Simulation summary

Compound	Symmetry	System	experiment	Functional	Remark	Result
hexagonal TaAu5(10-10) slab	P-62m	4.3 Å film	-	HSE	-	WF 5.09 eV
monoclinic Y2Pt6Si	C2/m	-	-	GGA-PBEsol	-	mean atomic volume 17.3 Å3/atom
tetragonal Co2AuS4	I41/amd	neutral Co monovacancy, 28-atom cell	-	HSE	-	electronic density of states near the Fermi level (within about 0.4 eV) 0.343 states/eV per atom
cubic RbKCu2H4	F-43m	-	-	MN12-L	-	harmonic mean of the directional hole effective masses 0.754 m₀
InAlS2	Pnma	neutral Al vacancy, 32-atom cell	-	DFT-LDA	doubtful	net spin magnetisation per cell 0.000 Bohr magnetons; max. atomic spin moment ms 0.000 Bohr magnetons
In3PAs2	Pm	-	-	GGA-PBEsol	-	Hill shear modulus 26.96 GPa; polycrystalline Young's modulus (Hill) 70.09 GPa; Poisson's ratio (Voigt–Reuss–Hill average) 0.300; Vickers hardness predicted by an empirical model 4.071 GPa; longitudinal wave velocity of the polycrystalline aggregate 4.205 km/s; polycrystalline shear wave velocity 2.248 km/s
Au2Zn2In	I4/mmm	Sn substituting for In, 1 in 5	-	r²SCAN	-	lattice parameter a 3.749 Å; lattice parameter c 13.14 Å; average nearest-neighbor distance at the 8-coordinate dopant site 3.038 Å; atomic volume change ΔΩ/Ω0 0.509 %
orthorhombic Hf2Zn2Ga	Cmmm	-	-	DFT-LDA	-	electronic density of states near the Fermi level (within about 0.2 eV) 0.470 states/eV per atom
orthorhombic Ir6NiGa5(001) slab	Immm	6.4 Å film	-	GGA-PBEsol	-	WF 5.20 eV
hexagonal Hf4InGaN2(11-20) slab	P-6m2	6.4 Å film	-	optB88-vdW	-	WF 3.60 eV
tetragonal Cu2ZnSnSe4	I-42m	Y incorporated on the Sn sublattice, 1 in 4	-	GGA-PBEsol	-	calculated HOMO-LUMO energy gap ΔEHL 0.000 eV
orthorhombic Al5P2Sb3(100) slab	Imm2	8.3 Å film	-	r²SCAN	-	electron affinity (EA) 4.06 eV
Mg3AuAg2	-	slab model of the (101) surface, about 9 Å thick ({310} on the underlying cubic axes), with Cd for the outermost Ag	-	GGA-PBEsol	-	electronic density of states near the Fermi level (within about 0.2 eV) 0.398 states/eV per atom
NaLi2Sb	Fm-3m	(110) surface, 16.7 Å film	-	MS0	-	electron affinity (EA) 2.59 eV
V9S8	P1	-	-	DFT-LDA	doubtful: the average over energy may be far from the value at the Fermi level itself, and can even change the other way	electronic density of states near the Fermi level (within about 0.4 eV) 0.637 states/eV per atom
Fe2CoPdNi2	-	(100) film, about 11 Å thick (on the ordered crystal's own axes), with Au for the outermost Ni	-	HSE	-	magnetic moment per atom 1.61 μ_B/atom
Hf2TeSe7	Pm	-	-	GGA-PBEsol	-	bulk modulus B0 36 GPa
tetragonal YHf4Ru5	P4/mmm	-	-	GGA-PBEsol	without LO-TO splitting	highest optical phonon frequency at Γ 226 cm⁻¹
rock-salt NbC	Fm-3m	-	band gap = 0 eV (a metal, no gap)	BEEF-vdW	-	calculated electronic band gap 0.00 eV
cubic TaMn2Ge(110) slab	Fm-3m	4.2 Å film	-	r²SCAN	-	electronic density of states near the Fermi level (within about 0.2 eV) 0.611 states/eV per atom; spin polarisation near the Fermi level 6.20 %; max. atomic spin moment ms 3.383 Bohr magnetons
tetragonal Pd4Ag3(001) slab	I4/mmm	14.0 Å film	-	GGA-PBEsol	-	calculated electronic band gap 0.00 eV
monoclinic Ga2AlB2As5	Cm	C incorporated on the B sublattice (site 1 of 2), 1 in 12	-	PET-OMat-S+D3(BJ) (machine-learned potential)	-	substitution energy 2.60 eV
orthorhombic ScAsTe	Pnma	-	-	WC	-	calculated electronic band gap 0.16 eV
trigonal SrLaPd2As2(11-20) slab	P-3m1	8.6 Å film	-	GGA-PBEsol	-	electronic density of states near the Fermi level (within about 0.2 eV) 0.811 states/eV per atom